Compound  Space group  Case  Theory  Remark  Result  expt.
InGa2P3  P63mc  (10-10) surface, 3.4 Å film  AM05  -  electron affinity 3.2 eV  -
CrTaSe4  Pmn21, No. 31  -  rev-vdW-DF2  -  lattice constant a 3.501 Å; lattice constant b 5.991 Å; lattice constant c 12.45 Å; density 6.982 g/cm³; mean distance to the nearest neighbour 2.516 Å; mean distance from Ta to its 6 nearest neighbours 2.587 Å  -
BaCuP  P63/mmc  -  PET-OMAD-S (machine-learned potential)  -  volume 23 Å³/atom  -
TaMoS2Te2  Cm, No. 8  sheet, layer number N = 1  PBE+D3(BJ)  -  density of states within about 0.2 eV of the Fermi level 0.652 states/eV per atom  -
ZrTiSe3Te  Pm, No. 6  sheet, thickness of 2 layers  LDA  -  theoretical band gap 0.0 eV  -
GaNb4Se8  F-43m, No. 216  -  GGA-PBEsol  doubtful  density of states within about 0.4 eV of the Fermi level 0.470 states/eV per atom  -
LiOH  P4/nmm, No. 129  (001) biaxial strain, ε∥ = -1%  HSE  -  theoretical widest gap near the Fermi level 6.242 eV; theoretical gap between filled and empty levels 6.242 eV  -
MoGeSi  I4mm  neutral Ge-on-Si antisite, 27-atom cell, from the pure elements  GGA-PBEsol  -  formation energy 0.5 eV  -
ordered Sn0.25Si0.75C  P-43m, No. 215  -  PBE0@PBE  -  theoretical widest gap near the Fermi level 3.148 eV; theoretical gap between filled and empty levels 3.148 eV  -
CdZnSSe  R3m  (11-20) surface, 8.1 Å film  PET-MAD-S 1.6 (machine-learned potential)  -  surface energy 0.4 J/m2  -
BaAl4  I4/mmm, No. 139  -  GGA-PBE  -  lattice constant a 4.580 Å; lattice constant c 11.33 Å; density 3.428 g/cm³; mean distance to the nearest neighbour 2.872 Å; shortest distance between two atoms 2.698 Å  a = 4.539, c = 11.17 Å (tetragonal), density 3.54 g/cm³ (X-ray density)
CsAl3  F222, No. 22  Pb_{Al} center (4-fold site), 1 out of 18  LDA  doubtful: it includes the strain energy of another functional's geometry  substitution energy 0.0 eV  -
GaTe  -  Sb_{Te} center in a sheet, 1 out of 18  HSE  -  ionization energy 5.4 eV  -
RhSi  P21/c, No. 14  -  GGA-PBE  -  volume 13 Å³/atom  volume 13.04 Å³/atom (diffraction)
NbWS4  -  sheet  PW91  -  work function 6.0 eV  -
xenotime YPO4  -  neutral Vac_{P} center, 36 atoms/cell  r²SCAN  -  mean outward shift of the defect site's first shell of neighbours -0.160 Å; largest shift of a host atom 0.340 Å  -
In2AlAsSb2  F222, No. 22  -  r²SCAN  -  density of states within about 0.4 eV of the Fermi level 0.361 states/eV per atom  -
CoAgAl2  P4/mmm  neutral Co-on-Ag antisite, 32-atom cell  GGA-PBEsol  -  density of states within about 0.4 eV of the Fermi level 0.422 states/eV per atom; spin polarisation near the Fermi level 3.74 %; net spin moment of the cell 4.494 μB; largest spin moment on one atom 0.716 μB  -
CoPd  C2/m  -  GGA-PBE  -  net magnetic moment 1.1 μB/atom  CoPd (Fm-3m): saturation moment per atom 1.16 μB (extrapolated to 0 K and infinite field, magnetic induction)
HfO2  -  sheet  GGA-PBE  -  ionization energy 7.9 eV  -
GaAl2As3  P3m1  (11-20) surface, 4.0 Å film  LDA  -  ionization energy 5.5 eV  -
ilmenite-type LiAsO3  -  P_{O} center, 1 out of 24  LDA  -  net spin moment of the cell 1 μB; largest spin moment on one atom 0.721 μB  -
ordered Cd0.25Zn0.75S  P3m1, No. 156  (11-20) surface plane, 9.8 Å slab  GGA-PBE  -  electron affinity 4.0 eV  -
PbSnTe3  R3m, No. 160  (11-20) surface plane, 8.7 Å slab  optB88-vdW  doubtful: the gap is so narrow that the bands may be crossed or inverted  theoretical smallest direct gap 0.377 eV  -